Calculated properties

With r2SCAN, we obtain for CaCuBi [#194] an average volume per atom of 25 Å³/atom. Calculations on RbVN2 [I-42d] with r²SCAN+rVV10 yield an average volume per atom of 17 Å³/atom. With HSE06, we obtain for MgCdZn2O4 [#31] an average volume per atom of 13 Å³/atom. Calculations on half-Heusler HoNiBi with r²SCANh yield an average volume per atom of 22 Å³/atom. Experiment gives InTaO4 (P2/c) a volume of 11.98 Å³/atom (diffraction). With r2SCAN, we obtain for InTaO4 [#12] an average volume per atom of 14 Å³/atom. Measurements on LiCuO (I4/mmm) find a volume of 11.50 Å³/atom (diffraction). Calculations on LiCuO [#139] with r2SCAN yield an average volume per atom of 11 Å³/atom. With r2SCAN, we obtain for Ti3AgN [#221] an average volume per atom of 14 Å³/atom. Calculations on AgMgCdInTe4 [#82] with r²SCAN+rVV10 yield an average volume per atom of 34 Å³/atom. Calculations on Zr48CrSi15 [#1] with r2SCAN yield an average volume per atom of 21 Å³/atom. Calculations on Tb2Pd2In [#127] with r2SCAN yield an average volume per atom of 22 Å³/atom. Experimentally, CeTaO4 (P21/c) has a volume of 13.36 Å³/atom (diffraction). With r2SCAN, we obtain for monoclinic CeTaO4 an average volume per atom of 13 Å³/atom. With r2SCAN, we obtain for Nb6AlSn [#200] an average volume per atom of 18 Å³/atom. With HSEsol, we obtain for Cd2Sn2As3P [C2] an average volume per atom of 27 Å³/atom. Calculations on BiWO4 [Cmcm] with r2SCAN yield an average volume per atom of 14 Å³/atom. Calculations on MgHfO3 [I4/mcm] with HSE06 yield an average volume per atom of 12 Å³/atom. With r2SCAN, we obtain for NiIrSi2 [Pmc21] an average volume per atom of 13 Å³/atom.